Cr₃Re₄ (space group #139) / DFT-r2SCAN / density of states within about 0.2 eV of the Fermi energy 0.965 states/eV per atom
Ir3Te2 (space group R32) / SCAN / density of states within about 0.2 eV of the Fermi energy 0.657 states/eV per atom
dicobalt boride (Co₂B) (space group #140), under an applied pressure of 7.5 GPa / DFT-r2SCAN / density of states within about 0.2 eV of the Fermi energy 0.495 states/eV per atom / spin polarisation in the vicinity of the Fermi level -50.98 % / maximum site-projected spin moment 1.412 μB [measured: Co2B (I4/mcm) at ambient pressure: ordered moment = 0.764 μB (for Co, saturation magnetization)]
Pt₅Ag (space group #123), (100) in-plane biaxial strain of +1.6% / DFT-PBEsol / density of states within about 0.2 eV of the Fermi energy 1.430 states/eV per atom / strain-induced change in total energy 8.611 meV atom⁻¹ / mean in-plane stress (negative in compression) 5.633 GPa
Pd2GeSi (space group Pmc21), on the lattice of Ni2GeSi / DFT-r2SCAN / density of states within about 0.2 eV of the Fermi energy 0.213 states/eV per atom
Sc₅RhPd₄ (space group #123), under biaxial strain of +2% in the (100) plane, other dimensions fixed / DFT-PBEsol / density of states within about 0.2 eV of the Fermi energy 0.655 states/eV per atom / mean in-plane stress (negative in compression) 5.213 GPa
Ba2IrCuO6 (space group I4/m), +3% biaxial strain in the (100) plane / vdW-DF-C09 (remark: doubtful: a missing or small moment may come from starting with too little spin, or none) / density of states within about 0.2 eV of the Fermi energy 1.041 states/eV per atom / maximum site-projected spin moment 0.000 μB
ZrTiSe₂Te₂ (space group #156), under an applied pressure of 1.5 GPa / HSE06+D3(BJ) / density of states within about 0.2 eV of the Fermi energy 0.159 states/eV per atom